Calculated properties

Ag3SBr in Fmm2; GGA-PBEsol; cell volume per atom 21 Å³ per atom
CuAu-ordered GaAlAs2 in P-4m2; GFN1-xTB (tight binding); cell volume per atom 23 Å³ per atom
Ta6NbC7 in R-3m, at p = 9 GPa; GGA-PBEsol; cell volume per atom 11 Å³ per atom
NaCuTaNbO6 in R3; r2SCAN+rVV10; cell volume per atom 11 Å³ per atom
ferroelectric LiTaO3 in R3c; GGA-PBE; cell volume per atom 11 Å³ per atom [observed: volume = 10.57 Å³/atom (293 K, diffraction)]
RuCoIrPtSi8 in Pmm2, +2.4% (001) biaxial strain; r²SCAN; cell volume per atom 15 Å³ per atom
cubic double perovskite Sr2MgMoO6; GGA-PBEsol; cell volume per atom 12 Å³ per atom [observed: Sr2MgMoO6 (P-1): volume = 12.29 Å³/atom (diffraction)]
SnPdTe2S2 in P2/m; PET-OMat-S (machine-learned potential); cell volume per atom 25 Å³ per atom
In2GaAlSb4 in Cm; DFT-LDA; cell volume per atom 31 Å³ per atom
rhombohedral Ba2BiTaO6; MACE-MPA-0+D3(BJ) (machine-learned potential); cell volume per atom 16 Å³ per atom
Co2PCl in R3m, at p = 1 GPa; DFT-LDA (remark: doubtful: it relaxed to a cell whose proportions differ from the given one's by over 8%); cell volume per atom 15 Å³ per atom
Ti2SiGe in Pmmm, +1.5% (001) biaxial strain; PET-MAD-S 1.6 (machine-learned potential); cell volume per atom 15 Å³ per atom
Fe3Co7 in Amm2; GGA-PBEsol; cell volume per atom 11 Å³ per atom
ZrTi3O8 in Cm, +3% (010) biaxial strain; GGA-PBEsol; cell volume per atom 12 Å³ per atom
SrHfO3 in R3m, at p = 10 GPa; PET-OMAD-S (machine-learned potential); cell volume per atom 13 Å³ per atom
CdCl2 in R-3m; MACE-MPA-0+D3(BJ) (machine-learned potential); cell volume per atom 25 Å³ per atom [observed: volume = 24.94 Å³/atom (diffraction)]
HfZrTi2S8 in C2/m; PET-OMAD-S (machine-learned potential); cell volume per atom 20 Å³ per atom
ScGaAl2N4 in Pm, +4.5% (010) biaxial strain; PET-MAD-S 1.6 (machine-learned potential); cell volume per atom 12 Å³ per atom
Al6N5P in P3m1; GGA-PBEsol; cell volume per atom 12 Å³ per atom
Sc3YIn2B3N9 in P31m; SevenNet-0 (machine-learned potential); cell volume per atom 11 Å³ per atom
CuGaS2 in P4/mmm; DFT-LDA; cell volume per atom 15 Å³ per atom [observed: CuGaS2 (I-42d): volume = 18.72 Å³/atom (diffraction)]
InGaAsSb in R3m, +0.5% biaxial strain in the (0001) plane; GGA-PBE; cell volume per atom 30 Å³ per atom
NaCl-type CsCl; DFT-LDA; cell volume per atom 38 Å³ per atom [observed: volume = 43.24 Å³/atom (diffraction)]
zinc blende CdS in F-43m; PBE+D3(BJ); cell volume per atom 25 Å³ per atom [observed: volume = 24.81 Å³/atom (diffraction)]
Nb2Cd3Sb4 in P-43m; r²SCAN; cell volume per atom 29 Å³ per atom
Ruddlesden–Popper Ca3Mn2O7 in Cmc21, uniaxial [001] strain of +1.5%; GGA-PBEsol; cell volume per atom 11 Å³ per atom [observed: unstrained Ca3Mn2O7 (Cmc21): volume = 11.10 Å³/atom (298 K, diffraction)]
MgHg2S2Se in P3m1, at 2 GPa; r2SCAN+D4; cell volume per atom 25 Å³ per atom
W3MoO12 in P4/mmm; GGA-PBEsol; cell volume per atom 14 Å³ per atom
ScBa2Cu3O7 in Pmmm, at 8 GPa; MACE-MPA-0 (machine-learned potential); cell volume per atom 12 Å³ per atom
NbVO5 in Cm, -1.2% biaxial strain in the (001) plane; GGA-PBEsol; cell volume per atom 13 Å³ per atom
8H-ZnS in P63mc; MACE-MPA-0 (machine-learned potential); cell volume per atom 20 Å³ per atom [observed: volume = 19.71 Å³/atom (8-layer polytype, diffraction)]
Ta2CSi in R-3m; PET-MAD-S 1.6 (machine-learned potential); cell volume per atom 14 Å³ per atom